{"compound": "cubic strontium stannate", "space_group": "Pm-3m", "system": "3 GPa", "method": "PBE", "mean atomic volume [A^3/atom]": 13.6, "measured": "SrSnO3 (Pnma) at ambient pressure: volume = 13.07 Å³/atom (diffraction)"}